First-principles data

Crystal	Symmetry	System	expt.	Theory	Remark	Result
CeB4	P4/mbm	-	a = 7.198, c = 4.085 Å (D1_e (ThB4 type))	PBE0	-	a-axis lattice constant 7.125 Å; cell length c 4.024 Å
Heusler Ni2VSn	Fm-3m, no. 225	-	volume = 13.74 Å³/atom (diffraction)	PET-OMATPES (a learned potential that was trained on r2SCAN), at its own relaxed structure and not DFT's	-	volume 13.7 Å3/atom
Nowotny–Juza LiZnP	-	-	a = 5.78 Å (antifluorite type)	rVV10	-	a-axis lattice constant 5.775 Å
spinel CdFe2O4	-	-	a = 8.69 Å (cF56)	vdW-DF2	-	a-axis lattice constant 8.933 Å
CaCu5-type LaNi5	P6/mmm, no. 191	-	formation enthalpy = -158.9 kJ/mol (298 K)	BEEF-vdW	-	ΔE_f -0.30 eV/atom
MoI2	Cmce, no. 64	-	-	LAK	-	Mo spin magnetic moment m_s 0.00 μB
A15 V3Si	Pm-3n, no. 223	-	-	r2SCANh	-	V spin magnetic moment m_s 0.23 μB
CaTaO2N	Pmc21	on the r2SCAN structure	CaTaO2N (perovskite, Pnma): optical gap = 2.4 eV (powder, from absorption onset wavelength, diffuse reflectance)	evGW0	-	theoretical smallest valence-to-conduction band separation at the same k-point 3.12 eV
CaIrO3	Cmcm, no. 63	-	bulk modulus = 180.2 GPa (powder, in situ x-ray diffraction under pressure)	r2SCAN+rVV10	-	K_0 186 GPa
fct FePt	-	-	formation enthalpy = -45.9 kJ/mol (give or take 0.02)	MACE-MPA-0 (a learned potential that was trained on PBE), at its own relaxed structure and not DFT's	-	ΔE_f -0.23 eV/atom
A15 Nb3Ge	-	-	-	AM05	-	ΔE_f -0.34 eV/atom
Cs2CuCl4	Pnma, no. 62	-	Cs2CuCl4 (tetragonal layered, I4/mmm): saturation moment per atom = 0.1557 μB (in the basal plane, 2 K, SQUID magnetization)	SCAN	in its own antiferromagnetic order	net magnetic moment μ 0.00 μB/atom
corundum-type Ti2O3	R-3c, no. 167	-	-	DFT (PBE)	-	elastic tensor component C33 306 GPa; elastic tensor component C44 92.4 GPa; elastic tensor component C66 86.5 GPa
ottemannite Sn2S3	-	-	band gap = 1.1 eV	HSE06 hybrid DFT	-	theoretical energy gap 1.61 eV
Ga2Sn2S5	Pna21, no. 33	-	volume = 23.33 Å³/atom (diffraction)	MS2	-	volume 23.9 Å3/atom
Na3Li(SO4)2·6H2O	R3c, no. 161	-	-	HSEsol	-	volume 9.4 Å3/atom
monoclinic KClO3	-	-	formation enthalpy = -93.5 kcal/mol, or -0.8109 eV/atom (monoclinic, 298 K)	MACE-MPA-0 (a learned potential that was trained on PBE), at its own relaxed structure and not DFT's	-	ΔE_f -0.68 eV/atom
hexagonal Pd2Ge	P-62m, no. 189	-	-	vdW-DF3-opt2	-	volume 15.1 Å3/atom
CuNb3O8	P21/c	on the r2SCAN structure	band gap = 1.27 eV (powder, optical absorption edge)	r2SCANh	-	theoretical energy gap 1.47 eV
Ti2AlN	P63/mmc, no. 194	-	-	r2SCAN+D3	-	elastic tensor component C33 324 GPa; elastic tensor component C44 145 GPa; elastic tensor component C66 138 GPa
sperrylite (PtAs2)	-	-	bulk modulus = 220 GPa (high-pressure equation of state)	optB86b-vdW	-	K_0 144 GPa
wolframite-type MgWO4	P2/c, no. 13	-	-	r2SCAN meta-GGA	-	highest Γ-point phonon frequency including LO-TO splitting 924 cm-1
CeCo3B2	P6/mmm, no. 191	-	volume = 11.23 Å³/atom (diffraction)	BEEF-vdW	-	volume 11.2 Å3/atom
ZnCr2O4	Fd-3m	-	-	SCAN	in its own antiferromagnetic order	net magnetic moment μ 0.00 μB/atom